Simulation summary

Ti2ZrN3 (space group P-3m1, trigonal); GGA-PBE (remark: doubtful: it includes the strain energy of another functional's geometry); formation enthalpy -1.69 eV/atom
clinopyroxene magnesium metagermanate, (001) facet, 10.3 Å film; GGA-PBE; average nearest-neighbor distance 1.818 Å; height difference between the highest and lowest nuclei in the film 9.127 Å; minimum distance between any two atoms 1.724 Å
LaFe2Si2 (space group I4/mmm); GGA-PBE; volume 16.3 A^3/atom
NiCoRu (space group P3m1, trigonal), (11-20) facet, 5.1 Å film; vdW-DF-cx; magnetization M 0.68 Bohr magnetons per atom
AuPt (space group P4/mmm), (110) surface, 5.9 Å film; GGA-PBE (remark: doubtful: it includes the strain energy of another functional's geometry); surface formation energy 1.28 J m⁻²
MgSiO3 (space group C2/m), (001) surface, 22.1 Å film; revPBE; electron affinity (EA) 2.88 eV
AgSbBr4 (space group P2/m, monoclinic); DFT-LDA; electron effective mass 0.63 mₑ
In3YN4 (space group Pm-3m, cubic), C-on-N substitution (next to 4 In and 2 Y), 1 in 16; r2SCAN meta-GGA (remark: doubtful); N(E) within ~0.4 eV of EF 0.155 states/eV per atom
SnO2 (space group P3221), (0001) surface, 8.5 Å film; SCAN; theoretical minimum direct band gap 2.140 eV [experiment: bulk SnO2 (P42/mnm): band gap = 3.6 eV (300 K, optical)]
ordered Mg0.5Zn0.5O (space group R-3m, rhombohedral), neutral O vacancy, 28-atom cell; r2SCAN meta-GGA; mean outward NN displacement Δr around the defect -0.070 Å; maximum host-atom displacement Δr_max 0.243 Å
WMo2 (space group P-3m1), (0001) surface, 13.6 Å film; GGA-PBEsol; surface formation energy 3.43 J m⁻²
CrAl3Cd2S8 (space group R-3m, rhombohedral); GGA-PBE; hole effective mass (harmonic mean over directions) 1.357 mₑ; G_VRH 34.14 GPa; VRH Young's modulus 89.67 GPa; frequency of the highest optical mode at Γ in the computed cell 410.5 1/cm; maximum site-projected spin moment 2.677 μ_B; mixing enthalpy with respect to Fd-3m CdCr2S4 and Fd-3m CdAl2S4 -2.304 meV/atom
Ca3As2O8 (space group R-3m, rhombohedral); r2SCAN meta-GGA; electron effective mass 0.45 mₑ
NaBS2 (space group P21/c), (110) surface, 8.5 Å film; RPBE; ionisation energy 5.00 eV
CoB (space group Pnma), (001) surface, 3.9 Å film; GGA-PBE; surface formation energy 3.01 J m⁻²
Bi2Mg2Ca (space group P-3m1, trigonal), (11-20) facet, 9.6 Å film; HSE06 hybrid DFT; theoretical minimum direct band gap 1.060 eV